DFT results

Compound  Symmetry  experimental value  Functional  Mean atomic volume [Å³ per atom]
Ni15O16  P-1, No. 2  -  r2SCAN  9
La3Ti2Ge2Si2N11  Pba2, No. 32  -  r2SCAN  14
Ti8N7  Fmmm  -  r2SCAN  10
Rb2Si4O9  P-1  -  r2SCAN  17
VRuSi  P63/mmc, No. 194  -  r2SCAN  13
HgCd3Sb3As2P3  P21, No. 4  -  HSE06  29
Zn5Se3Cl4  C2/m  -  HSE06  26
Sn5Te7  C2/m  -  r2SCAN+rVV10  32
SrNb2N4  Pnma, No. 62  -  HSE06  13
Tl2Se  R-3m, No. 166  -  r2SCAN+rVV10  32
LiAgS  R-3m, No. 166  -  r2SCAN+D4  17
CaGa2AlON3  P3m1, No. 156  -  r2SCAN  12
monoclinic As2Se3  P21/c  volume 25.93 Å³/atom (diffraction)  r2SCAN+rVV10  26
Rb2ZnAlAs2Br  I-4m2, No. 119  -  r2SCAN  28
HfNb2Sn  P42/mmc  -  r2SCAN  20
Mg2AlNbO6  R3, No. 146  -  r2SCAN  10
CuN3  I41/amd, No. 141  -  r2SCAN+rVV10  11
MgRuAlB6  Pbam, No. 55  -  r2SCAN+rVV10  9
SiB2O5  P21, No. 4  -  HSE06  10
Pd2P2O7  C2/c, No. 15  -  r2SCAN  13
Mo2Ru  I4/mmm  -  r2SCAN  15
Pb2SnAs2  R-3m  -  vdW-DF3-opt2  28
Na3BiSe3  P213  -  r2SCAN+rVV10  25
ZnCoMn5N7  Cm, No. 8  -  r2SCAN  9